H_i in ordered Hf0.2Ti0.8N (space group R-3m) was studied in r²SCAN, where its binding energy of one added H atom equals -0.96 eV, its volume that one added H atom takes up equals 2.4 Å³ and its change of the cell's net moment with one H atom added equals 0.00 μB. KGa11O17 (space group P63/mmc) was studied in HSE06, where its calculated least direct gap equals 4.37 eV. Within r²SCAN, Ba11PbBi8W4O36 (space group P1) is found to have a magnetic moment of 0.00 μB/atom. Within r²SCAN, CaZn3As3 (space group P6_3mc) is found to have a density of 5.12 g/cm³, a cohesive energy of 2.71 eV/atom and a states at Fermi level of 0.314 per eV per atom. Within r2SCAN, against HSE06's band edges, H_i in Cu2SiSe3 (space group Cc) is found to have a defect's donor level, below the conduction-band bottom of 0.95 eV, a defect's acceptor level, above the valence-band top of 0.45 eV, a defect's deepest level, from the nearer band edge of 0.45 eV and a formation energy of interstitial H⁺ at the valence-band top of 1.23 eV. NiPd2B (space group Pnma) was studied in r²SCAN, where its density equals 10.10 g/cm³, its cohesive energy equals 4.92 eV/atom and its states at Fermi level equals 0.438 per eV per atom. Within PBEsol, TaNi2 (space group I4/mmm) is found to have a bulk modulus of 237 GPa. A (130) slab of Cs3GdSc2O6 (space group C2/m) was studied in r²SCAN, where its surface energy equals 0.26 J/m2. Ba2Mg4Pt2Cu7 (space group R-3m) was studied in r²SCAN, where its formation energy equals -0.28 eV/atom. Within r²SCAN, a (001) slab of Cs16Ag8Bi7AuCl48 (space group I4/mmm) is found to have a surface energy of 0.21 J/m2. TiSn4Ge3O12 (space group I-42d) was studied in r²SCAN, where its magnetic moment equals 0.00 μB/atom. Within r²SCAN, a (001) slab of Hf2N2Te (space group Immm) (remark: may be polar) is found to have a surface energy of 1.45 J/m2. spinel cadmium thioaluminate (space group Fd-3m) was studied in HSEsol, where its volume equals 19.0 Å³/atom. Experiment gives CdAl2S4 (I-4) a volume of 22.82 Å³/atom (diffraction). The (10-10) surface of Ti9GeAs8 (space group P-6m2) was studied in r²SCAN (remark: on the first side of (10−10), next to Ti), where its barrier to splitting gaseous H2 in r2SCAN equals 0.02 eV, its barrier to splitting adsorbed H2 in r2SCAN equals 0.25 eV, its transition-state energy for splitting H2 in r2SCAN equals 0.02 eV and its energy of H2's fragments side by side in r2SCAN equals -0.03 eV. Tl3Zr6N4 (space group P-6m2) was studied in r²SCAN, where its magnetic moment equals 0.00 μB/atom. Within r²SCAN, PbLu2S4 (space group Fd-3m) is found to have a calculated band gap of 2.28 eV. Rb2GdScO4 (space group P2/c) was studied in HSE06, where its calculated least direct gap equals 4.81 eV and its calculated band gap with spin-orbit coupling equals 4.76 eV. Within RPBE, a (111) slab of Mn3Co4Ge6 (space group Cmm2) is found to have a surface energy of 1.18 J/m2. Within r²SCAN, K5Mo4AsO16 (space group P-1) is found to have a bulk modulus of 31 GPa. Ba3PtTe2 (space group Fddd) was studied in r²SCAN, where its calculated band gap equals 2.09 eV. Ti4Pt4AlGe3 (space group P-43m) was studied in r²SCAN, where its magnetic moment equals 0.06 μB/atom. A (221) slab of Y3Pd2 (space group P4/mbm) was studied in r²SCAN, where its surface energy equals 1.14 J/m2. Within r²SCAN, a (112) slab of CuAg5In2 (space group P4/mmm) is found to have a work function of 4.45 eV. Within r2SCAN+U, BaSrLaFe2O6F (space group P4/nmm) is found to have a volume of 13.9 Å³/atom. Within r2SCAN+rVV10, NaLiZnGa2Te5 (space group P2_12_12_1) is found to have a volume of 28.5 Å³/atom. Within r²SCAN, LaSn2Se2I3 (space group Cmcm) is found to have a magnetic moment of 0.00 μB/atom. Within HSE06, ordered K1.5Na0.5TeO3 (space group P-3) is found to have a calculated band gap of 4.52 eV. Within r²SCAN, bismuth scandate (space group Pnma) is found to have a calculated band gap of 2.62 eV. The (11-20) surface of NaSrCaNF2 (space group P3m1) was studied in r²SCAN, where its surface energy equals 0.92 J/m2. Zn3Re4O17 (space group P-3m1) was studied in r²SCAN, where its calculated band gap equals 1.98 eV. Be4CrN4 (space group P6_3mc) was studied in r²SCAN, where its formation energy equals -0.97 eV/atom. Within r²SCAN, RbV4O10 (space group Cmcm) is found to have a bulk modulus of 67 GPa.